CdZn4Se4Te (space group R3m), at 2 GPa; HSE06; computed smallest direct gap 0.715 eV
triclinic C6H4ClNO2 (space group P1), at 1 GPa; r2SCANh; computed smallest direct gap 4.330 eV
rhombohedral Al2PSb (space group R3m), at 4 GPa; PBE0-1/3; computed smallest direct gap 2.512 eV
tetragonal AgInGeSe4 (space group I-4), +1.5% uniaxial strain along [001], other dimensions held; r2SCAN-L; computed smallest direct gap 1.143 eV
rhombohedral TiSiC2 (space group R3m), -1% biaxial strain in the (0001) plane; HISS; computed smallest direct gap 2.251 eV; energy relative to the unstrained cell 3.395 meV/atom; mean in-plane stress, positive in tension -4.827 GPa
orthorhombic InGa3Sb3As (space group Pmm2), +1.5% uniaxial strain along [100], other dimensions held; SCAN0; computed smallest direct gap 0.173 eV
Cd2Si2AsP3 (space group C2), on the lattice of Cd2Ge2AsP3; mTASK; computed smallest direct gap 2.566 eV
hexagonal KBeP (space group P-6m2); MS2; computed smallest direct gap 1.754 eV
tungstenite (WS2) (space group P6_3/mmc), -4.5% uniaxial strain along [1-100]; HSE06+D3(BJ); computed smallest direct gap 2.488 eV [experimental value: unstrained WS2 (P63/mmc): smallest direct gap = 1.97 eV (spectroscopic ellipsometry)]
tetragonal Ag2ZnHfTe4 (space group I-4); HSE06; computed smallest direct gap 2.072 eV; hole mass (harmonic mean over directions) 0.520 m_e
hexagonal Mg3BN3; rev-vdW-DF2; computed smallest direct gap 1.144 eV
trigonal SnBi4Se7 (space group P-3m1); r2SCAN+rVV10; computed smallest direct gap 0.555 eV
tetragonal Li2Te (space group P4/nmm); HSE06; computed smallest direct gap 3.101 eV
tetragonal SnFBr (space group P4/nmm); r²SCAN; computed smallest direct gap 2.483 eV
trigonal TiZr3SSe7 (space group P3m1), +1% biaxial strain in the (0001) plane; HISS+SOC; computed smallest direct gap 1.135 eV
tetragonal CsCd2GaSe4 (space group I-42m); HSE06; computed smallest direct gap 1.111 eV
InGaS2 (space group I4/mcm); HSE06; computed smallest direct gap 0.627 eV; hole mass (harmonic mean over directions) 0.450 m_e
tetragonal Ag2ZnSiO4 (space group I-4); HSEsol; computed smallest direct gap 2.400 eV; hole mass (harmonic mean over directions) 1.965 m_e
tetragonal CdPb4SSe4 (space group I-4m2); HSE06; computed smallest direct gap 1.188 eV
tetragonal Sr2Ca2Bi2S (space group I4/mmm); LDA; computed smallest direct gap 0.774 eV
rhombohedral K3RbBeAs2 (space group R3m); r2SCAN+D3(BJ)-ATM; computed smallest direct gap 1.426 eV
TiSiO4 (space group I-4), -1.5% biaxial strain in the (001) plane; HSE06 (remark: doubtful: the result may owe much to the strain of another method's geometry); computed smallest direct gap 6.157 eV
rhombohedral Ge5SSe2Te2 (space group R3m); HSE06; computed smallest direct gap 0.936 eV
Sr5Se4Te (space group I4/m); v2-sregTM; computed smallest direct gap 2.550 eV
trigonal Na2SnF6 (space group P-31m); AM05; computed smallest direct gap 5.495 eV
hexagonal BN, +3% shear strain between [0001] and [1-100]; evGW@r2SCAN; computed smallest direct gap 7.193 eV [experimental value: BN (hexagonal (h-BN), P63/mmc): smallest direct gap = 6.4 eV (film, 300 K, photocurrent spectroscopy)]
tetragonal Sn2GeSi (space group P-4m2), -1.5% biaxial strain in the (001) plane, other dimensions held; revM06; computed smallest direct gap 2.080 eV
HgZnS2 (space group Pmn21); TPSSh; computed smallest direct gap 1.288 eV
Cs3RbAs4H4 (space group P1), at 2 GPa; TASK; computed smallest direct gap 1.619 eV
monoclinic Be2ZnCdSe4 (space group Pc); HSEsol; computed smallest direct gap 3.204 eV
SnPbGe3Si3 (space group Pm), +1.6% biaxial strain in the (001) plane, other dimensions held; PBEsol0; computed smallest direct gap 0.825 eV; energy relative to the unstrained cell 7.982 meV/atom; mean in-plane stress, positive in tension 3.096 GPa
tetragonal MgLuNS (space group P4/mmm); HSE06; computed smallest direct gap 2.033 eV